Formula & Space group & System & Method & Result & lab value \\
\hline
strontium nickelate & No. 12 & temperature: 600, bands: hse06, carriers: electrons, doping: 19 & phonons at Γ and the response to a field (r2SCAN+U+rVV10) & static permittivity, as AMSET was given it 18.1; polar phonon's effective energy 41 meV & - \\
Sn$_2$CdGeSe$_4$ & No. 160 & - & HSE06 with spin-orbit coupling & calculated band gap 1.0 eV & - \\
RuMgScH$_6$ & No. 216 & spin-orbit: if heavy & r2SCAN meta-GGA & logarithmic mean energy of the phonons that couple in r2SCAN, with any correction for spin-orbit coupling 27.8 meV; London penetration depth without defects in r2SCAN, with any correction for spin-orbit coupling 132 nm; coherence length without defects in r2SCAN, with any correction for spin-orbit coupling 3 nm; spread of the superconducting gap over the Fermi surface in r2SCAN, with any correction for spin-orbit coupling 29 %; product of λ and the phonons' mean square energy in r2SCAN, with any correction for spin-orbit coupling 6095 meV² & - \\
TcSrO$_3$ & No. 74 & - & r2SCAN meta-GGA & largest atomic moment 1.49 μB; magnetisation 0.00 T; lead of parallel spins over the best other order -360 meV per magnetic atom & TcSrO3 (Pnma): ordered moment 2.13 μB (for Tc, at a low temperature) \\
LiTiPdIn & F-43m & - & r2SCAN meta-GGA & density 7.23 g/cm³; energy above competing phases -22 meV/atom; cohesive energy 3.71 eV/atom & - \\
AlBe$_2$CuO$_4$ & No. 164 & temperature: 300 & r2SCAN+U & lattice thermal conductivity along c at 300 K by the Boltzmann equation in r2SCAN+U 54.95 W/(m K) & - \\
NbInO$_3$ & No. 148 & - & r2SCAN+rVV10 & formation energy -2.3 eV/atom & - \\
germanium(IV) oxide & No. 164 & - & r2SCAN+U & magnetic moment 0.0 μB/atom & - \\
Ir$_2$PtNaO$_6$ & No. 65 & - & DFT (PBEsol) & bulk modulus 203 GPa & - \\
Ca3IrO6 & R-3 & - & r2SCAN with independent particles and HSE06's gap, at 589 nm & birefringence at 589 nm, if that lies below the direct gap 0.155; refractive index at 589 nm, if that lies below the direct gap 2.51 & - \\
Bi$_8$Ni$_5$Th$_6$ & No. 82 & - & HSE06 hybrid DFT & calculated least direct gap 0.88 eV; calculated band gap with spin-orbit coupling 0.45 eV & - \\
Sr2YSb3Te8 & C2/m & - & r2SCAN+rVV10 & density 5.35 g/cm³; energy above competing phases 101 meV/atom; cohesive energy 3.45 eV/atom & - \\